First-principles data

We ran DFT-r2SCAN on hexagonal zirconium trichloride (ZrCl₃) (P6₃/mcm, No. 193) (remark: doubtful) and found that its electronic DOS in a window of about ±0.4 eV centered on the Fermi energy is 0.259 states/eV per atom. We ran DFT-PBEsol on a neutral As vacancy (V_As) (site 2 of 5) in monoclinic In₄GaAs₅ (Cm, No. 8) (supercell size: 30 atoms) and found that its mean radial shift ⟨Δr⟩ of the defect's first neighbours (negative if inward) is -0.345 Å and its max. displacement of host atoms is 0.413 Å. We ran DFT-PBE on a neutral O vacancy (V_O) (site 5 of 6) in orthorhombic Ba₂SrTi₃O₉ (Pmm2, No. 25) (supercell size: 30 atoms) and found that its mean radial shift ⟨Δr⟩ of the defect's first neighbours (negative if inward) is 0.110 Å and its max. displacement of host atoms is 0.117 Å. When a neutral Se vacancy (V_Se) (site 2 of 3) in rhombohedral SnGe₃SSe₃ (R3m, No. 160) (32-atom supercell, elemental reference states) is calculated with TPSS (remark: doubtful: it includes the strain energy of another functional's geometry), the defect formation enthalpy ΔHf is 2.20 eV. When the (001) surface of rock-salt TiN (Fm-3m) (10.4 Å film) is calculated with LDA (VWN) (remark: doubtful: it includes the strain energy of another functional's geometry), the surface energy is 1.70 J m⁻². We ran DFT-r2SCAN on a neutral native Si interstitial (Siᵢ) in trigonal Co₃V₂Si₄ (P-3m1, No. 164) (supercell size: 36 atoms) and found that its electronic DOS in a window of about ±0.4 eV centered on the Fermi energy is 0.436 states/eV per atom. We ran DFT (LDA) on monoclinic In₃Al₃Sb₅P (Cm, No. 8) and found that its mass density is 4.995 g cm⁻³, its mean nearest-neighbour (NN) spacing is 2.571 Å, its lattice parameter along the a axis is 7.576 Å, its lattice parameter b is 13.13 Å, its c lattice constant is 7.548 Å and its lattice parameter β (conventional cell) is 109.4 °. When the (001) face of FeB-type titanium monosilicide (film thickness 5.0 Å) is calculated with DFT-PBE, the mean nearest-neighbour (NN) spacing is 2.472 Å, the film thickness measured between the outermost atomic centers is 4.347 Å and the shortest nearest-neighbor distance is 2.386 Å. When hexagonal tantalum diselenide (TaSe₂) (P6₃/mmc, No. 194) is calculated with optB88-vdW, the mean atomic volume is 23.0 Å3/atom. When it is measured, the volume is 21.58 Å³/atom (diffraction). We ran PBE+D3(BJ) on trigonal HfPt₂Se₃Te₃ (P3m1, No. 156) and found that its lattice parameter along the a axis is 3.845 Å and its c lattice constant is 16.38 Å. When a substitutional I impurity at the Se site (I_Se) in cubic Na₃AsSe₃ (P2₁3, No. 198) (1 out of 12) is calculated with DFT-PBEsol, the ΔE_sub is -0.08 eV. When the (010) surface of In3PAsSb (Cm) (8.7 Å film) is calculated with DFT-r2SCAN, the computed Eg (direct) is 1.280 eV. We ran DFT-r2SCAN on the (001) face of face-centered cubic titanium (film thickness 4.1 Å) and found that its electronic DOS in a window of about ±0.2 eV centered on the Fermi energy is 1.218 states/eV per atom. When the (10-10) face of rhombohedral LuY (R-3m, No. 166) (film thickness 6.0 Å) is calculated with DFT-PBEsol, the surface energy is 1.20 J m⁻². We ran MS2 on the (11-20) face of trigonal GaAl₂P₃ (P3m1, No. 156) (film thickness 7.7 Å) (remark: doubtful: it includes the strain energy of another functional's geometry) and found that its surface energy is 1.00 J m⁻². We ran DFT-PBEsol on rhombohedral NaLiNb₂O₆ (R3, No. 146) and found that its bulk modulus B0 is 105 GPa.